Q: What does PBE give for orthorhombic Nb2CN (Imma, orthorhombic) (-0.5% uniaxial deformation along [100])?
A: The D(E) averaged from about 0.4 eV below to about 0.4 eV above EF is 0.430 states/eV per atom, the strain energy is 0.242 meV atom⁻¹ and the uniaxial stress σ (positive in tension) is -2.446 GPa.

Q: What does r2SCAN give for a 2D sheet of Sc3InSeTe5?
A: The enthalpy of formation is -1.05 eV per atom.

Task: estimate the PET-OMat-S (machine-learned potential) result for Sr2SbCl (P3m1).
Answer: lowest zone-centre optic mode frequency (negative when imaginary) 63.51 cm-1

Q: What does CHGNet 0.3.0 (machine-learned potential) give for RhCo (R-3m) (+3% biaxial strain in the (0001) plane, other dimensions held)?
A: The strain energy is 32.55 meV atom⁻¹ and the average in-plane stress (σxx + σyy)/2 (tensile > 0) is 13.15 GPa.

Q: What does LDA give for zinc-blende CdS (F-43m, cubic)?
A: The bulk elastic modulus is 70 GPa.
Measurements on CdS (P63mc) find a bulk modulus of 61.5 GPa.

Q: What does rev-vdW-DF2 give for tetragonal cadmium zinc oxide Cd2ZnO3 (P4mm, tetragonal)?
A: The volume per atom is 12.9 Å³ per atom.

Q: What does PBEsol give for monoclinic Si6C5Ge (Cm, monoclinic)?
A: The lattice parameter a is 16.96 Å, the unit cell dimension b is 3.149 Å, the c-axis length is 5.289 Å, the calculated density is 3.540 g/cm^3, the avg. NN distance rNN is 1.928 Å and the interaxial angle β in the conventional cell is 90.22 degrees.

Q: What does revPBE+D3(BJ) give for cubic ordered Mg0.75Cd0.25Te (P-43m, cubic)?
A: The computed VBM–CBM gap is 2.24 eV.
In experiments on Mg0.75Cd0.25Te (alloy, F-43m), the band gap is 2.8 eV (film).

Task: estimate the r2SCAN+D3(BJ) result for Ga4TeSe2S (P3m1).
Answer: electron band mass 0.16 m₀

Task: estimate the LDA result for rhombohedral intermetallic Au5Pd (R32, rhombohedral).
Answer: calculated density 18.38 g/cm^3, avg. NN distance rNN 2.822 Å, lattice parameter a 4.895 Å, c-axis length 14.25 Å and Pd-site bond length averaged over the 12 nearest neighbours 2.852 Å

Q: What does PBE give for rhombohedral ordered AlAs0.5Sb0.5 (R3m, rhombohedral) (under biaxial strain of +1% in the (11-20) plane)?
A: The lowest zone-centre optic mode frequency (negative when imaginary) is 61.23 cm-1.

Q: What does CHGNet 0.3.0 (machine-learned potential) give for tetragonal manganese oxide MnO (I-4m2, tetragonal) (remark: doubtful)?
A: The volume per atom is 14.1 Å³ per atom.
When MnO (Fm-3m) is measured, the volume is 10.97 Å³/atom (diffraction).

Task: estimate the LDA result for cubic TaBiBa2O6 (uniaxial [001] strain of +1.5%, laterally clamped).
Answer: computed VBM–CBM gap 2.56 eV
Experimentally, TaBiBa2O6 (R-3) has a band gap of 3.2 eV (film, 40 nm, optical absorption).

Task: estimate the PBEsol result for InAlO3 (P63/mmc) (at 1.5 GPa).
Answer: lowest zone-centre optic mode frequency (negative when imaginary) 91.48 cm-1, direction-averaged optical dielectric constant 3.935, polarization-averaged long-wavelength refractive index 1.984 and Δn (ne − no) -0.053

Task: estimate the LDA result for CsRbPtCl6 (F-43m).
Answer: volume per atom 25.2 Å³ per atom

Q: What does SevenNet-0 (machine-learned potential) give for monoclinic PdPt3GeSi3 (Pm, monoclinic) (under biaxial strain of +1.5% in the (100) plane)?
A: The strain energy is 2.978 meV atom⁻¹ and the average in-plane stress (σxx + σyy)/2 (tensile > 0) is 2.013 GPa.

Task: estimate the PBE result for tetragonal tungsten vanadium nitride W4VN5 (I4/m, tetragonal).
Answer: magnetic moment 0.22 μB per atom

Q: What does PBEsol give for cubic Li6AsO5Cl (F-43m, cubic)?
A: The volume per atom is 11.4 Å³ per atom.

Q: What does HSE06@PBE give for a 2D sheet of HSnPO3 (uniaxial strain of +2.25% in the sheet plane, transverse to the shortest primitive vector, no Poisson relaxation)?
A: The E_vac − E_VBM is 6.90 eV.

Q: What does PBEsol give for monoclinic ordered ZnS0.75Se0.25 (Pm, monoclinic)?
A: The static εr is 9.2.

Q: What does PBEsol give for λ-Ta2O5 (at 10 GPa)?
A: The ΔH relative to I4/mmm is -530.8 meV atom⁻¹.

Task: estimate the PBEsol result for Li2WO4 (Fd-3m) (-2.4% biaxial strain in the (001) plane).
Answer: calculated density 5.910 g/cm^3, avg. NN distance rNN 1.870 Å, shortest O–neighbor distance in the first coordination shell 1.793 Å, largest O–ligand distance in the first coordination shell 1.793 Å and εzz (z normal to the (001) plane) 2.822 %

Task: estimate the PBE result for monoclinic ordered Hf0.25Ti0.75O2 (C2/m, monoclinic) (+0.75% uniaxial deformation along [001]).
Answer: hole effective mass (harmonic mean over directions) 3.240 m₀, strain energy 0.279 meV atom⁻¹ and uniaxial stress σ (positive in tension) 1.096 GPa

Q: What does PBE+U give for orthorhombic strontium molybdenum cobalt oxide Sr3Mo2CoO9 (Cmcm, orthorhombic)?
A: The volume per atom is 13.3 Å³ per atom.